DFT results

crystal & space group & system & method & calculated smallest direct gap [eV] & observed \\
\hline
2H-WTe2 & P63/mmc & sheet, 4 layers & PBE & 1.056 & - \\
InGaZnO4 & R3m & (11-20) surface, 5.0 Å film & PBEsol & 1.177 & bulk InGaZnO4 (R-3m): band gap = 3.27 eV (powder, optical gap) \\
GeSi5 & I-4m2 & - & HSE06@PBE & 1.189 & - \\
BiSbSeTe2 & #160 & nanosheet, N = 3 layers & PBE+D3(BJ) & 0.207 & - \\
CsGeBr2Cl & Cm & (010) surface, 8.0 Å film & r2SCAN & 3.495 & - \\
α-molybdenum(IV) telluride & - & nanosheet, N = 2 layers & rev-vdW-DF2 & 1.053 & MoTe2 (P63/mmc): smallest direct gap = 1.06 eV (roughly, as the A exciton's energy, at an unstated temperature, by spectroscopic ellipsometry, on exfoliated multilayer flakes) \\
LiNbO3-type lithium metatantalate & - & (11-20) facet, film 5.1 angstroms in thickness & PBEsol & 3.901 & bulk LiTaO3 (R3c): smallest direct gap = 4.9 eV (298 K) \\
rhombohedral germanium(II) selenide & - & (11-20) facet, film 3.9 angstroms in thickness & HSE06@PBE & 1.733 & bulk GeSe (orthorhombic layered, Pnma): smallest direct gap = 1.21 eV (300 K, photoreflectance) \\